rutile MoO2 by LDA -> density of states within about 0.2 eV of the Fermi level 0.326 states/eV per atom
CsKSnCl6 (F-43m, cubic), ε_[001] = -1.6%, uniaxial by rev-vdW-DF2 (remark: doubtful) -> hole mass (harmonic mean over directions) 1.471 m_e
Ir2B3 (C2/m, monoclinic), ε_[001] = +0.75%, uniaxial by PBE -> density of states within about 0.2 eV of the Fermi level 0.315 states/eV per atom
SrCd2PSb (P3m1, trigonal) by PBE (remark: doubtful: it includes the strain energy of another functional's geometry) -> energy of formation -0.5 eV per atom
MoReTe4 (P-6m2, hexagonal) by LDA (remark: doubtful: it includes the strain energy of another functional's geometry) -> energy of formation -0.1 eV per atom
rock salt TiC (Fm-3m, cubic) by revPBE -> density of states within about 0.2 eV of the Fermi level 0.151 states/eV per atom, mean Fermi velocity 5.671 10⁵ m/s, shear modulus (Hill average) 173.3 GPa, Young's modulus (Hill average) 420.3 GPa, elastic constant C11 494.4 GPa, elastic constant C12 118.0 GPa [lab value: shear modulus = 184 GPa, Young's modulus = 451 GPa (NaCl type, 298 K), C11 = 500 GPa (cubic, single crystal, 298 K), C12 = 113 GPa]
GdTl3 (Pm-3m) by PET-OMat-S (machine-learned potential) -> energy of formation -0.3 eV per atom [lab value: formation enthalpy = -0.3818 eV/atom (AuCu3 type, 298 K, DTA)]
In2Ga3N2As3 (Imm2, orthorhombic) by PET-OMAD-S (machine-learned potential) -> volume 19 Å³ per atom